Calculated properties

BaP₂PbRh₃ (R3̄m) was studied in r²SCAN, where its atomic volume equals 22.7 Å³ per atom.
Within r²SCAN+rVV10, AsSnTe (P3̄m1) is found to have a crystallographic density D_x of 6.58 g cm⁻³, an energy relative to the most stable decomposition products of 124 meV per atom, an E_coh of 3.07 eV atom⁻¹ and an electronic DOS g(E_F) of 0.10 per eV per atom.
As measured, La4O4Se3 (Amm2) has a band gap of 1.89 eV (diffuse reflectance). Within HSE, La₄O₄Se₃ (Amm2) is found to have a theoretical electronic band gap of 2.24 eV.
BiCuF₆ (R3̄m) was studied in r²SCAN, where its theoretical min. direct gap equals 2.06 eV.
Mn₃O₇ (P1̄) was studied in r²SCAN+U (remark: the magnetic order is undecided), where its maximum atomic magnetic moment μ_max equals 2.58 μ_B, its magnetisation μ_0M equals 0.10 T and its energetic preference for ferromagnetism over the lowest-lying alternative ordering equals -3 meV per magnetic atom.
TiPdAs (P-62m) was studied in r²SCAN, where its magnetization M equals 0.00 μB per atom.
CsPb2InO6 (Cmcm) was studied in r²SCAN+rVV10, where its shear modulus equals 21 GPa and its modulus of elasticity equals 55 GPa.
Within r²SCAN, Ga₂Ni₂ScTi (P6₃/mmc) is found to have a crystallographic density D_x of 6.55 g cm⁻³, an E_coh of 4.55 eV atom⁻¹ and an electronic DOS g(E_F) of 0.424 per eV per atom.
Cl₄N₂O₃S₆ (P1) was studied in r²SCAN+D3, where its formation energy equals -0.20 eV atom⁻¹.
Ti2NiPt (Fm-3m) was studied in r²SCAN, where its theoretical electronic band gap equals 0.00 eV.
Ba₂FO₃Tm (I4mm) was studied in r²SCAN (remark: 4f moments left out), where its magnetization M equals 0.00 μB per atom.
MnF (manganese(I) fluoride) (I4/mmm) was studied in r²SCAN+U, where its formation energy equals -1.85 eV atom⁻¹.
When AgCl (Fm-3m) is measured, the cohesive energy is 127 kcal/mol. When AgCl (halite type, Fm-3m) is measured, the density is 5.55 g/cm³ (X-ray density). Within GGA-PBE, TlI-type AgCl (Cmcm) is found to have a crystallographic density D_x of 5.55 g cm⁻³ and an E_coh of 2.39 eV atom⁻¹.
Ag₂NbO₆Os (C2) was studied in r²SCAN, where its magnetization M equals 0.00 μB per atom.
AlReCl8 (Cmcm) was studied in r²SCAN+rVV10, where its theoretical min. direct gap equals 0.14 eV.
F₆PbPdRb₂ (Fm3̄m) was studied in r²SCAN, where its magnetization M equals 0.00 μB per atom.
CsCuTe₃U (Cmcm) was studied in r²SCAN+rVV10, where its crystallographic density D_x equals 6.52 g cm⁻³, its energy relative to the most stable decomposition products equals -67 meV per atom and its E_coh equals 4.04 eV atom⁻¹.
Experiment gives CrN (orthorhombic antiferromagnetic, Pnma) an ordered moment of 2.36 μB (for Cr, neutron diffraction). CrN (chromium mononitride) (I4/mmm) was studied in r²SCAN, where its maximum atomic magnetic moment μ_max equals 2.53 μ_B, its magnetisation μ_0M equals 0.35 T, its absolute value of the spin polarization at E_F equals 100 % and its energetic preference for ferromagnetism over the lowest-lying alternative ordering equals -128 meV per magnetic atom.
Within HSE, KLi2CuS2 (I4mm) is found to have a theoretical min. direct gap of 4.28 eV.
Within r²SCAN, Ti3Nb (Fm-3m) is found to have a formation energy of 0.06 eV atom⁻¹.
ScNbO4 (Pc) was studied in r²SCAN, where its formation energy equals -3.34 eV atom⁻¹.
Within r²SCAN+U, FeNi₂O₆Sb (R3̄) is found to have a magnetization M of 0.00 μB per atom.
Within r²SCAN, Ba₂Cl₄O₄ (Pmn2₁) is found to have a magnetization M of 0.00 μB per atom.
Within r²SCAN+rVV10, BiBrCdTe₂ (C2/m) is found to have an atomic volume of 32.1 Å³ per atom.